formula  space group  case  method  remark  result  measured
Cd2Ge2AsP3  C2, No. 5  -  evGW@r2SCAN  -  theoretical smallest direct gap 1.425 eV  -
CaGe2Te3  Immm, No. 71  -  r2SCAN  -  theoretical smallest direct gap 0.968 eV  -
monoclinic As2Se3  -  uniaxial [001] strain of -3%  r2SCAN+rVV10  -  theoretical smallest direct gap 1.838 eV  unstrained As2Se3 (phase not stated): smallest direct gap 2.2 eV (single crystal, optical absorption and photoconduction)
In5P2As3  Cm, No. 8  pressurized to 3 GPa  r2SCAN0  -  theoretical smallest direct gap 1.928 eV  In5P2As3 (alloy, F-43m): band gap 0.79 eV (film, 77 K, photoluminescence)
thortveitite-type In2Si2O7  -  uniaxial [001] strain of +1%  DD-PBE0  -  theoretical smallest direct gap 6.191 eV  -
BiO2  C2/c  +1% uniaxial strain along [001]  HSE06  -  theoretical smallest direct gap 2.308 eV; energy relative to the unstrained cell -0.259 meV/atom; uniaxial stress, positive in tension 1.339 GPa  unstrained BiO2 (monoclinic, C2/c): optical gap 2.0 eV (powder, UV-Vis diffuse reflectance)
SnSi7  I-42m  -3% biaxial strain in the (001) plane, other dimensions held  PBEsol  doubtful: the gap is so narrow that the bands may be crossed or inverted  theoretical smallest direct gap 0.472 eV  -
BaCdSe2O6  R-3, No. 148  -  PBEsol  -  theoretical smallest direct gap 4.144 eV  -
Sn2GeSi5  P3m1  -1.6% biaxial strain in the (0001) plane  HISS+SOC  doubtful  theoretical smallest direct gap 0.599 eV  -
SiTe  Cmc2_1, No. 36  -  rev-vdW-DF2  -  theoretical smallest direct gap 0.449 eV  -
Sc2YN3  P2_1/m, No. 11  -  r2SCAN  -  theoretical smallest direct gap 0.422 eV  -
BaNb2O6  Pbam, No. 55  -  HISS  -  theoretical smallest direct gap 5.495 eV; shear modulus (Hill average) 67.27 GPa; Young's modulus (Hill average) 173.6 GPa; Poisson's ratio (Hill average) 0.290; longitudinal speed of sound in a polycrystal 6.338 km/s; transverse speed of sound in a polycrystal 3.444 km/s  BaNb2O6 (C2221): band gap 3.77 eV (powder, diffuse reflectance)
SnPbGe2Si8  P1  +2.4% biaxial strain in the (010) plane, other dimensions held  SCAN  -  theoretical smallest direct gap 0.565 eV  -
MgZn2SeTe2  Imm2  on the lattice of CdZn2SeTe2  DD-RSH-CAM  -  theoretical smallest direct gap 2.830 eV  -
Ag2CdGeS4  I-42m, No. 121  -  HSE06  -  theoretical smallest direct gap 1.712 eV  Ag2CdGeS4 (orthorhombic, Pna2_1, Pna21): band gap 2.32 eV
Ag2HgSnS2TeSe  P1, No. 1  -  TPSSh  -  theoretical smallest direct gap 0.388 eV  -
Y2O2Se  P-3m1, No. 164  -  DD-RSH-CAM  -  theoretical smallest direct gap 3.883 eV  -
chalcostibite CuSbS2  -  uniaxial [001] strain of -1%  DD-RSH-CAM  -  theoretical smallest direct gap 1.697 eV  unstrained CuSbS2 (Pnma): smallest direct gap 1.45 eV (powder, diffuse reflectance)
zinc-blende InP  F-43m, No. 216  ε = +2.4% along [110], all other strain components zero  HSE06  -  theoretical smallest direct gap 1.161 eV  unstrained InP (F-43m): band gap 1.3 eV (300 K)
hexagonal CdS  -  -  DSH  -  theoretical smallest direct gap 2.586 eV  band gap 2.42 eV (bulk)
SnSb4Se7  P-3m1, No. 164  -  HSE06  -  theoretical smallest direct gap 0.294 eV  -
BeNaAgSiSe4  I-4, No. 82  ε = -2.4% along [110], all other strain components zero  LDA  -  theoretical smallest direct gap 1.531 eV  -
K4PtP2S8  P-1, No. 2  -  evGW0@PBEsol  -  theoretical smallest direct gap 4.003 eV  -
Pb2Sn2SeTe3  R3m, No. 160  -1% isotropic strain within the (0001) plane  HSE06  -  theoretical smallest direct gap 0.665 eV; energy relative to the unstrained cell 1.345 meV/atom; mean in-plane stress, positive in tension -0.673 GPa  -
Cs5CuO2Te  P4/mmm  -  r2SCAN+D3(BJ)-ATM  -  theoretical smallest direct gap 0.966 eV  -
CaGe3S4  Pm, No. 6  +1.2% isotropic strain within the (010) plane  evGW0@r2SCAN  -  theoretical smallest direct gap 1.137 eV  -
NaBeAs  P6_3/mmc, No. 194  -  BEEF-vdW  -  theoretical smallest direct gap 1.488 eV  -
CuInSiO4  Imma, No. 74  -  HSE12s  -  theoretical smallest direct gap 1.873 eV  -
Sr2SnI6  C2/m  -1.5% biaxial strain in the (001) plane  SCAN+rVV10  -  theoretical smallest direct gap 2.796 eV  -
BaSeI  Immm, No. 71  using the BaTeI cell parameters  r2SCAN0  -  theoretical smallest direct gap 3.977 eV  -
Sc2CO  R-3m, No. 166  -  r2SCAN+rVV10  -  theoretical smallest direct gap 0.736 eV  -
Pb2Sn2Se2STe  Cm, No. 8  +3% (001) biaxial strain, out-of-plane dimension fixed  DD-r2SCANH  -  theoretical smallest direct gap 0.857 eV  -